Benchmark for Ag2HgI4 (P-42m)

Volume. Calculations give 37.37 Å³/atom with r2SCAN+D4, 38.44 Å³/atom with GFN1-xTB (tight binding), 32.83 Å³/atom with DFT-LDA, 38.15 Å³/atom with PET-MAD-S 1.6 (machine-learned potential), 36.42 Å³/atom with PET-OMat-S+D3(BJ) (machine-learned potential), 38.84 Å³/atom with optB88-vdW, 36.48 Å³/atom with PET-OMAD-S (machine-learned potential), 36.64 Å³/atom with r2SCAN+rVV10, 38.45 Å³/atom with r2SCAN meta-GGA, 36.35 Å³/atom with TM, 37.29 Å³/atom with r2SCAN+D3(BJ)-ATM, 36.18 Å³/atom with GGA-PBEsol and 36.52 Å³/atom with WC. In the lab it is 36.41 Å³/atom (diffraction).

Lattice constant a. Calculations give 6.347 Å with GGA-PBEsol, 6.588 Å with HSE06 hybrid DFT and 6.499 Å with r2SCAN meta-GGA. Experiment gives 6.34 Å (diffraction).

Lattice constant c. Calculations give 6.384 Å with HSE06 hybrid DFT, 6.371 Å with r2SCAN meta-GGA and 6.284 Å with GGA-PBEsol. Experiment gives 6.34 Å (diffraction).